Ni$_{2}$B [Fm$\bar{3}$m]; DFT-r2SCAN; bulk modulus 248 GPa [measured: Ni2B (I4/mcm): bulk modulus 236.8 GPa (powder, high-pressure X-ray diffraction)]